First-principles data

ScTiAs [I4/mmm] by DFT (r2SCAN) => average volume per atom 17.9 Å³/atom
orthorhombic yttrium tungstate by r2SCAN+U => average volume per atom 21.1 Å³/atom
Ag<sub>2</sub>ZnSiTe<sub>4</sub> [I-4] by hybrid DFT (HSE06) => average volume per atom 30.1 Å³/atom
K2AgTaTe4 [Fddd] by r2SCAN+rVV10 => average volume per atom 35.8 Å³/atom
Th2AsON [P3m1] by hybrid DFT (HSE06) => average volume per atom 19.7 Å³/atom
Ba<sub>4</sub>SrAu<sub>2</sub>O<sub>8</sub> [I4/mmm] by DFT (r2SCAN) => average volume per atom 17.1 Å³/atom
palmierite-type lead orthovanadate by DFT (r2SCAN) => average volume per atom 14.5 Å³/atom; vs measured: volume = 16.27 Å³/atom (diffraction)
Tm<sub>2</sub>Si<sub>2</sub>O<sub>7</sub> (thulium disilicate) [C2/m] by DFT (r2SCAN) => average volume per atom 12.6 Å³/atom; vs measured: volume = 12.69 Å³/atom (293 K, diffraction)
NbN (niobium nitride) [Fm-3m], spin polarisation off by DFT (r2SCAN) => average volume per atom 10.7 Å³/atom; vs measured: NbN (Fm-3m): volume = 10.47 Å³/atom (diffraction)
Li<sub>3</sub>Ag<sub>3</sub>Sn [R3m] by r2SCAN+rVV10 => average volume per atom 16.6 Å³/atom
Zn7Sb2O12 [C2/c] by DFT (r2SCAN) => average volume per atom 11.3 Å³/atom; vs measured: Zn7Sb2O12 (Cmme): volume = 11.40 Å³/atom (293 K, diffraction)
Al<sub>35</sub>ZrN<sub>36</sub> [P3m1] by DFT (r2SCAN) => average volume per atom 10.5 Å³/atom
SmZnPO [R-3m] by DFT (r2SCAN) => average volume per atom 17.2 Å³/atom
ZrSnO<sub>3</sub> [R-3] by DFT (r2SCAN) => average volume per atom 18.2 Å³/atom
PtCd<sub>7</sub>Sb<sub>16</sub> [I222] by r2SCAN+rVV10 => average volume per atom 30.7 Å³/atom
CsHgTe [Immm] by DFT (r2SCAN) => average volume per atom 42.1 Å³/atom
TaCo<sub>2</sub>B<sub>2</sub> [I4/mmm] by DFT (r2SCAN) => average volume per atom 9.5 Å³/atom
defect chalcopyrite CdAl2Te4 [I-4] by r2SCAN+rVV10 => average volume per atom 32.3 Å³/atom
MgCdSe2 [P-4m2] by hybrid DFT (HSE06) => average volume per atom 27.6 Å³/atom
V<sub>3</sub>W<sub>5</sub> [P4/mmm] by DFT (r2SCAN) => average volume per atom 14.8 Å³/atom
Na<sub>2</sub>BSO<sub>4</sub>F<sub>3</sub> [P-1] by r2SCAN+rVV10 => average volume per atom 11.4 Å³/atom
Hf<sub>12</sub>Sn<sub>3</sub>TaO<sub>32</sub> [C2] by DFT (r2SCAN) => average volume per atom 12.2 Å³/atom
CaSnF<sub>6</sub> [Fm-3m] by r2SCAN+rVV10 => average volume per atom 18.5 Å³/atom
CoSn [P6/mmm] by DFT (r2SCAN) => average volume per atom 17.1 Å³/atom